DFT results

Within DFT-HSE06, CePaSe4 in No. 123 is found to have a calculated minimum direct band gap of 1.05 eV. NaPmMgBr6 in No. 163 was studied in DFT-HSE06 (remark: 4f levels left out), where its calculated minimum direct band gap equals 5.13 eV. Li3Ce2USe6 in No. 12 was studied in DFT-r2SCAN, where its calculated minimum direct band gap equals 0.36 eV and its bandgap calculated with spin–orbit coupling (SOC) equals 0.23 eV. Within DFT-HSE06, MgSeO3·2H2O in No. 14 is found to have a calculated minimum direct band gap of 6.48 eV and a bandgap calculated with spin–orbit coupling (SOC) of 6.36 eV. NaGd3Ti2Sb2O14 in No. 12 was studied in DFT-HSE06, where its calculated minimum direct band gap equals 4.11 eV and its bandgap calculated with spin–orbit coupling (SOC) equals 4.06 eV. Within DFT-HSE06, CsSc3(SeO3)2F6 in No. 164 is found to have a calculated minimum direct band gap of 6.12 eV and a bandgap calculated with spin–orbit coupling (SOC) of 6.05 eV. Measurements on CuInTe2 (chalcopyrite, I-42d) find a band gap of 0.95 eV (298 K). Measurements on CuInTe2 (I-42d) find a band gap of 0.96 eV. Within DFT-HSE06, CuAu-ordered copper indium telluride in No. 115 is found to have a calculated minimum direct band gap of 0.87 eV, a bandgap calculated with spin–orbit coupling (SOC) of 0.63 eV and a calculated smallest same-k valence-to-conduction gap with SOC of 0.63 eV. Within DFT-HSE06, Li2Sr2PuN4 in No. 12 is found to have a calculated minimum direct band gap of 1.72 eV. Experiment gives Ni3TeO6 (R3) a band gap of 2.6 eV (single crystal, optical transmittance). Within DFT-HSE06, nickel orthotellurate in No. 146 is found to have a calculated minimum direct band gap of 3.45 eV and a bandgap calculated with spin–orbit coupling (SOC) of 3.36 eV. Within GW (G₀W₀@r2SCAN), Mg2CdZnS4 in No. 121 is found to have a calculated minimum direct band gap of 4.07 eV, a quasiparticle residue at the top of the valence band of 0.78, a quasiparticle weight at the conduction band minimum of 0.82, a bandgap calculated with spin–orbit coupling (SOC) of 4.04 eV and a calculated smallest same-k valence-to-conduction gap with SOC of 4.04 eV. RaCo(SO4)2 in P-1 was studied in DFT-HSE06, where its calculated minimum direct band gap equals 4.98 eV and its bandgap calculated with spin–orbit coupling (SOC) equals 4.96 eV. GeV4Se4S4 in No. 216 was studied in DFT-HSE06, where its calculated minimum direct band gap equals 0.74 eV. TaMo2O8 in No. 8 was studied in GW (G₀W₀@r2SCAN), where its calculated minimum direct band gap equals 2.10 eV, its bandgap calculated with spin–orbit coupling (SOC) equals 1.86 eV, its quasiparticle residue at the top of the valence band equals 0.70 and its quasiparticle weight at the conduction band minimum equals 0.73. Within DFT-HSE06, RbGdCl4 in P2/c is found to have a calculated minimum direct band gap of 6.16 eV. Within DFT-HSE06, GaVSe3 in No. 11 is found to have a calculated minimum direct band gap of 1.40 eV. Within r2SCAN+rVV10, SrLaAgSeS2 in No. 63 is found to have a calculated minimum direct band gap of 2.26 eV.